{"formula": "baddeleyite-type HfO2", "lab value": "volume 11.53 Å³/atom (diffraction)", "xc": "r2SCAN+U", "cell volume per atom [Å^3/atom]": 11.5}
{"formula": "Ti3O3N2", "sg": "Cmcm, #63", "xc": "HSE", "cell volume per atom [Å^3/atom]": 11.3}
{"formula": "CuIn3P2Te2", "sg": "P-4m2", "xc": "r2SCANh", "cell volume per atom [Å^3/atom]": 27.8}
{"formula": "Na3GeTe3", "sg": "P21/c", "xc": "r²SCAN", "cell volume per atom [Å^3/atom]": 32.0}
{"formula": "ZnNaAsO4", "sg": "P63, #173", "xc": "r2SCANh", "cell volume per atom [Å^3/atom]": 13.6}
{"formula": "Zn3HgSe4", "sg": "Pmn21, #31", "xc": "HSEsol", "cell volume per atom [Å^3/atom]": 23.7}
{"formula": "GaInAg2Te4", "sg": "I-4, #82", "xc": "r²SCAN", "cell volume per atom [Å^3/atom]": 32.4}
{"formula": "ZnP2", "sg": "P63/mmc", "lab value": "ZnP2 (P43212): volume 19.82 Å³/atom (diffraction)", "xc": "optB86b-vdW", "cell volume per atom [Å^3/atom]": 16.0}
{"formula": "Ni4Mg2C", "sg": "I41/amd, #141", "xc": "r²SCAN", "cell volume per atom [Å^3/atom]": 11.6}
{"formula": "CaSb2", "sg": "C2/m, #12", "xc": "r2SCAN+rVV10", "cell volume per atom [Å^3/atom]": 30.7}
{"formula": "Ta2LaKO7", "sg": "Amm2, #38", "xc": "HSE", "cell volume per atom [Å^3/atom]": 15.3}
{"formula": "Sc5Te8", "sg": "C2/m, #12", "xc": "r2SCAN+rVV10", "cell volume per atom [Å^3/atom]": 30.1}
{"formula": "AgCo4Sc5", "sg": "P4/mmm, #123", "xc": "r²SCAN", "cell volume per atom [Å^3/atom]": 16.4}
{"formula": "IrCa2Sr", "sg": "Pnma, #62", "xc": "r²SCAN", "cell volume per atom [Å^3/atom]": 30.4}
{"formula": "defect chalcopyrite In2CdTe4", "lab value": "volume 34.10 Å³/atom (diffraction)", "xc": "r2SCAN+rVV10", "cell volume per atom [Å^3/atom]": 35.3}
{"formula": "Nb4BaO5F", "sg": "P4/mmm, #123", "xc": "r²SCAN", "cell volume per atom [Å^3/atom]": 13.3}
{"formula": "V3Si2O8", "sg": "Pc, #7", "xc": "r2SCAN+U", "cell volume per atom [Å^3/atom]": 10.1}
{"formula": "CuGd3O6", "sg": "P-1, #2", "xc": "r2SCANh", "cell volume per atom [Å^3/atom]": 13.3}
{"formula": "Tm2Cu2Hg", "sg": "P4/mbm", "xc": "r²SCAN", "cell volume per atom [Å^3/atom]": 19.6}
{"formula": "NiKPO4", "sg": "Pna21, #33", "lab value": "volume 14.12 Å³/atom (diffraction)", "xc": "r2SCAN+U", "cell volume per atom [Å^3/atom]": 14.0}
{"formula": "SnMg2SiP4", "sg": "I-4, #82", "xc": "r²SCAN", "cell volume per atom [Å^3/atom]": 22.8}
{"formula": "Ti2CN", "sg": "Imma, #74", "xc": "GGA-PBEsol", "cell volume per atom [Å^3/atom]": 9.6}
{"formula": "Ga4CuPt", "sg": "P4/mmm, #123", "xc": "r²SCAN", "cell volume per atom [Å^3/atom]": 16.7}
{"formula": "Zn2YbP2", "sg": "P-3m1, #164", "lab value": "volume 19.02 Å³/atom (diffraction)", "xc": "r²SCAN", "cell volume per atom [Å^3/atom]": 18.4}
{"formula": "Ca2NdTaO6", "sg": "P21", "xc": "HSE", "cell volume per atom [Å^3/atom]": 13.4}
{"formula": "NiCaSi2O6", "sg": "C2/c, #15", "lab value": "volume 10.88 Å³/atom (diffraction)", "xc": "r²SCAN", "cell volume per atom [Å^3/atom]": 10.9}
{"formula": "Au3Ta", "sg": "Pm-3m, #221", "xc": "r²SCAN", "cell volume per atom [Å^3/atom]": 17.8}
{"formula": "NiCoZr2", "sg": "Fm-3m, #225", "xc": "r²SCAN", "cell volume per atom [Å^3/atom]": 16.5}
{"formula": "PtSnO4", "sg": "I41md", "xc": "HSE", "cell volume per atom [Å^3/atom]": 11.3}
{"formula": "ZnAg2SiSe2S2", "sg": "C2, #5", "xc": "r²SCAN", "cell volume per atom [Å^3/atom]": 22.3}
{"formula": "VMnO4", "sg": "Cmcm, #63", "xc": "r2SCAN+U", "cell volume per atom [Å^3/atom]": 12.0}
{"formula": "Cu3AsSe3S", "sg": "Cm, #8", "xc": "HSE", "cell volume per atom [Å^3/atom]": 20.8}